{"formula": "CdCN2 (cadmium cyanamide)", "sg": "I-42d", "case": "(110) surface, slab thickness = 6.9 Å", "xc": "GGA-PBEsol", "EA [eV]": 3.51}
{"formula": "ZnPbTe2", "sg": "R3m", "case": "free-standing 2D crystal, thickness 1 layer", "xc": "rVV10", "remark": "doubtful", "EA [eV]": 4.51}
{"formula": "LaSeO3F", "sg": "P-1", "case": "(100) surface, slab thickness = 9.2 Å", "xc": "HSE06 hybrid DFT", "EA [eV]": 1.96}
{"formula": "ordered InP0.25As0.75", "sg": "Cm", "case": "(010) surface, slab thickness = 4.3 Å", "xc": "HSE06 hybrid DFT", "EA [eV]": 3.31}
{"formula": "Y2SSeH2", "sg": "P-3m1", "case": "(11-20) surface, 3.8 Å film", "xc": "WC", "EA [eV]": 4.38}
{"formula": "YInO3", "sg": "Pnma", "case": "(100) surface, 5.8 Å film", "xc": "vdW-DF-cx", "EA [eV]": 3.86}
{"formula": "TaLaN2O", "sg": "Pbcm", "case": "(010) surface, slab thickness = 11.2 Å", "xc": "HISS", "EA [eV]": 3.09}
{"formula": "CsCaInBr6", "sg": "P312", "case": "(11-20) surface, 7.2 Å film", "xc": "r2SCAN+D4", "EA [eV]": 4.13}
{"formula": "GaAs", "sg": "P42/mnm", "case": "(100) surface, 10.4 Å film", "expt.": "GaAs (F-43m): electron affinity 4 eV (single crystal, (100) face, photoemission yield spectroscopy)", "xc": "HSEsol", "EA [eV]": 3.92}
{"formula": "ordered Hf0.5Zr0.5SSe", "sg": "P21/m", "case": "free-standing 2D crystal, thickness 1 layer", "xc": "r2SCAN+D3(BJ)-ATM", "EA [eV]": 5.12}
{"formula": "HgAg2SiSe4", "sg": "I-42m", "case": "(100) surface, slab thickness = 8.8 Å", "xc": "HSE06 hybrid DFT", "EA [eV]": 5.15}
{"formula": "anticotunnite lithium oxide", "case": "(010) surface, slab thickness = 9.3 Å", "xc": "HSE12s", "EA [eV]": 0.96}
{"formula": "MgHgTe2", "sg": "Pmn21", "case": "(100) surface, 4.6 Å film", "xc": "HSE06 hybrid DFT", "EA [eV]": 3.24}
{"formula": "AcNaTe2", "sg": "R-3m", "case": "(11-20) surface, slab thickness = 4.7 Å", "xc": "HSE06 hybrid DFT", "EA [eV]": 2.34}
{"formula": "ZnGaNO", "sg": "Pmc21", "case": "(010) surface, 11.2 Å film", "xc": "HSE06 hybrid DFT", "EA [eV]": 4.05}
{"formula": "ordered MoSe1.8Te0.2", "sg": "Cm", "case": "free-standing 2D crystal, 2-layer stack", "xc": "HSE06+D3(BJ)", "remark": "doubtful", "EA [eV]": 4.10}
{"formula": "Li2YO6I", "sg": "R-3", "case": "(11-20) surface, 5.1 Å film", "xc": "HSE06 hybrid DFT", "EA [eV]": 4.18}
{"formula": "β-SrHN", "case": "(110) surface, slab thickness = 10.4 Å", "xc": "r2SCAN meta-GGA", "EA [eV]": 1.29}
{"formula": "SrS3 (strontium trisulfide)", "sg": "Aea2", "case": "(100) surface, slab thickness = 13.5 Å", "xc": "MS-B86bl", "remark": "doubtful: this method may have relaxed the cell to another structure than the given one", "EA [eV]": 3.13}
{"formula": "monoclinic CsSnCl3", "sg": "P21/c", "case": "(001) surface, 15.3 Å film", "expt.": "CsSnCl3 (Pm-3m): electron affinity 3.47 eV (film, IPES aligned with DFT DOS)", "xc": "DFT-LDA", "EA [eV]": 3.54}
{"formula": "SnCaSr", "sg": "F-43m", "case": "(110) surface, slab thickness = 13.6 Å", "xc": "HSEsol", "EA [eV]": 2.83}
{"formula": "ordered As2S1.5Te1.5", "case": "Se_Te center (6-fold site) in a sheet, 1 out of 6", "xc": "GGA-PBEsol", "remark": "doubtful", "EA [eV]": 4.97}
{"formula": "ordered In0.2Al0.8P0.8As0.2", "sg": "Imm2", "case": "(100) surface, slab thickness = 7.9 Å", "xc": "GGA-PBEsol", "EA [eV]": 4.36}
{"formula": "ordered In0.2Ga0.2Al0.6P", "sg": "R3m", "case": "(11-20) surface, slab thickness = 5.9 Å", "xc": "GGA-PBEsol", "EA [eV]": 5.09}
{"formula": "NaC (sodium carbide)", "sg": "Immm", "case": "(010) surface, slab thickness = 16.2 Å", "xc": "r2SCAN meta-GGA", "EA [eV]": 1.99}
{"formula": "Li3SbO4 (lithium orthoantimonate)", "sg": "P2/c", "case": "(010) surface, slab thickness = 12.2 Å", "xc": "DFT-LDA", "EA [eV]": 4.67}
{"formula": "Sr3Cd2P4", "sg": "C2/m", "case": "(010) surface, 6.4 Å film", "xc": "r2SCAN meta-GGA", "remark": "doubtful: the cells may differ in a second way, such as a distortion that only some of them made, so their differences needn't come from the stated change", "EA [eV]": 3.26}
{"formula": "Sb2SSe2", "sg": "R3m", "case": "free-standing 2D crystal, 2-layer stack", "xc": "PBEsol+D3", "remark": "doubtful", "EA [eV]": 5.83}
{"formula": "CdPb4Te5", "sg": "C2/m", "case": "(100) surface, slab thickness = 11.6 Å", "xc": "r2SCAN-L", "EA [eV]": 3.89}
{"formula": "Pb4CdS5", "sg": "Immm", "case": "(100) surface, 4.1 Å film", "xc": "vdW-DF2", "remark": "doubtful: the cells may differ in a second way, such as a distortion that only some of them made, so their differences needn't come from the stated change", "EA [eV]": 3.66}
{"formula": "BeZnSe2", "sg": "Pmn21", "case": "(110) surface, 10.2 Å film", "xc": "HLE17", "EA [eV]": 4.56}
{"formula": "AgInSe2 (silver indium selenide)", "case": "(11-20)-oriented film, film thickness ~9 Å, plane indexed on the ordered lattice, S replacing the outermost Se atoms", "xc": "HISS", "EA [eV]": 4.58}